[HSE06 hybrid DFT] tetragonal HfCd2F8 in I-42m, #121: computed least direct gap = 7.28 eV
[r2SCAN meta-GGA] TiCu4Al in F-43m: formation energy = -0.13 eV/atom
[r2SCAN meta-GGA] monoclinic V2NaKO6 in C2, #5: magnetic moment = 0.00 μB/atom
[r2SCAN meta-GGA] YMgAu in P-62m: formation energy = -0.74 eV/atom
[r2SCAN+U] triclinic VFe3Li4O8 in P1, #1: formation energy = -2.04 eV/atom
[HSE06 hybrid DFT] tetragonal ZnMgSe2 in I-42d, #122: computed least direct gap = 2.97 eV, density = 4.15 g/cm³, energy above competing phases = 12 meV/atom
[r2SCAN+U] tetragonal Co2MnO4 (manganese cobaltite) in I-4, #82: volume = 13.2 Å³/atom
[r2SCAN meta-GGA] BaRh2Zn3 in Cmcm: computed band gap = 0.00 eV
[r2SCAN+rVV10] hexagonal RuBa3Na in P63/mmc, #194: volume = 42.9 Å³/atom
[DFT (PBE)] hexagonal AlInF4 in P6222, #180: density = 2.41 g/cm³, energy above competing phases = 54 meV/atom, cohesive energy = 4.59 eV/atom
[QSGW] CsRbAu2 in Fm-3m: computed band gap = 2.32 eV
[DFT (PBE)] Ta2SiO7 in F222: formation energy = -2.76 eV/atom
[r2SCAN meta-GGA] monoclinic Co2Fe5Mn2Th3 in C2/m, #12: volume = 16.7 Å³/atom
[r2SCAN+D4] monoclinic LiOH·H2O in C2/m, #12: volume = 7.4 Å³/atom [expt.: volume 7.59 Å³/atom (diffraction)]
[r2SCAN+rVV10] tetragonal Rh2KP2 in I4/mmm, #139: volume = 19.6 Å³/atom [expt.: volume 19.59 Å³/atom (diffraction)]
[r2SCAN meta-GGA] Co3Be2P in P-3m1: volume = 8.9 Å³/atom
[r2SCAN+rVV10] tetragonal CrSe (chromium(II) selenide) in P42/mmc, #131: magnetic moment = 2.00 μB/atom
[HSE06+D3] rhombohedral BiLiS2 in R-3m, #166: magnetic moment = 0.00 μB/atom
[r2SCAN+U] monoclinic FeCoNaO3 in Cc, #9: formation energy = -1.59 eV/atom
[DFT (PBE)] orthorhombic RhHoO3 in Pnma, #62: volume = 11.5 Å³/atom
[DFT (PBEsol)] GaMo2O6 in P42/mnm: formation energy = -1.96 eV/atom
[r2SCANh] orthorhombic TcZn2O4 in Imma, #74: computed band gap = 2.59 eV
[HSE06 hybrid DFT] trigonal ThMg2I6 in P3m1, #156: computed least direct gap = 1.35 eV
[HSE06 hybrid DFT] hexagonal BaF2 (barium fluoride) in P-62m, #189: formation energy = -4.00 eV/atom [expt.: BaF2 (Fm-3m): formation enthalpy -1207.1 kJ/mol (298 K)]
[HSE06 hybrid DFT] monoclinic SrBaCs2I6 in C2/m, #12: computed least direct gap = 4.77 eV
[DFT (PBE)] monoclinic MoCrLiF6 in C2/c, #15: volume = 12.5 Å³/atom
[r2SCAN meta-GGA] orthorhombic Zn4Pd4La3 in Immm, #71: density = 8.15 g/cm³, energy above competing phases = -11 meV/atom, cohesive energy = 3.82 eV/atom, states at Fermi level = 0.49 per eV per atom
[r2SCAN meta-GGA] triclinic ZrBe2Ca2N4 in P-1, #2: volume = 11.6 Å³/atom
[r2SCAN+rVV10] monoclinic In5S5Cl in P21/m, #11: formation energy = -0.81 eV/atom
[r2SCAN+rVV10] KFe4Se4 in Amm2: volume = 23.3 Å³/atom
[r2SCAN+U] II-Nb2Ni4O9 (remark: the magnetic order is undecided): largest atomic moment = 1.67 μB, magnetisation = 0.00 T, lead of parallel spins over the best other order = -15 meV per magnetic atom
[r2SCAN+rVV10] hexagonal mercury(II) oxide in P3121, #152: bulk modulus = 46 GPa [expt.: HgO (Pnma): bulk modulus 44 GPa (powder, high-pressure X-ray diffraction)]